Calculated properties

crystal  symmetry  system  experiment  theory  remark  result
delta2-molybdenum mononitride  -  -  -  AM05  -  DOS within ~0.4 eV of EF 0.488 states/eV per atom
YLaCF  P3m1  (3+3) SL  -  WC  -  DOS within ~0.4 eV of EF 0.352 states/eV per atom
PdNiCo₂GeSi₃  Pm  (2+2) SL  -  DFT (LDA)  -  DOS within ~0.4 eV of EF 0.331 states/eV per atom
MoTiC  P3m1  -  -  DFT (LDA)  -  DOS within ~0.4 eV of EF 0.620 states/eV per atom
InAlPBi  P3m1  -  -  DFT-r2SCAN  -  DOS within ~0.4 eV of EF 0.211 states/eV per atom
NiPdCo  P3m1  -  -  PW91  -  DOS within ~0.4 eV of EF 1.169 states/eV per atom; spin polarization near the Fermi level -68.66 %; largest atomic spin magnetic moment 1.817 Bohr magnetons
AlTi₂Sb  Pmmm  -  -  DFT (LDA)  -  DOS within ~0.4 eV of EF 0.746 states/eV per atom
ordered Hf₀.₅Ti₀.₅SeTe₀.₅S₀.₅  P3m1  (1+1) SL  -  DFT-r2SCAN  doubtful  DOS within ~0.4 eV of EF 0.177 states/eV per atom
Hf₂CN  P4/nmm  (4+4) SL  -  DFT-PBE  doubtful: the k-mesh, or the interpolation on it, may be too coarse  DOS within ~0.4 eV of EF 0.195 states/eV per atom
lithium  Fm3̄m  -  Li (Im-3m): plasma energy = 6.4 eV (Drude fit to optical data)  DFT-PBEsol  -  DOS within ~0.4 eV of EF 0.476 states/eV per atom; direction-averaged ωp 6.650 eV; orientationally averaged ρλ figure of merit 9.334 10⁻¹⁶ Ω m²
NiCoFe₂B₄  Pmm2  (1+1) SL  -  DFT-PBEsol  doubtful: the average over energy may be far from the value at the Fermi level itself, and can even change the other way  DOS within ~0.4 eV of EF 0.509 states/eV per atom; spin polarization near the Fermi level -10.47 %
CoFeB₂  Amm2  -  -  PW91  -  DOS within ~0.4 eV of EF 0.633 states/eV per atom; spin polarization near the Fermi level -17.70 %; largest atomic spin magnetic moment 0.839 Bohr magnetons
Sr2N  R-3m  -  -  WC  -  DOS within ~0.4 eV of EF 0.335 states/eV per atom
Sn₂Cu₂AuAg  P4/mmm  (2+2) SL  -  LAK  -  DOS within ~0.4 eV of EF 0.316 states/eV per atom
RhCo  P4/nmm  (2+2) SL  -  DFT-PBE  -  DOS within ~0.4 eV of EF 1.466 states/eV per atom; spin polarization near the Fermi level -16.93 %; largest atomic spin magnetic moment 1.707 Bohr magnetons
Re₄Nb₂TiTa  P2₁/m  (2+2) SL  -  DFT (LDA)  -  DOS within ~0.4 eV of EF 0.586 states/eV per atom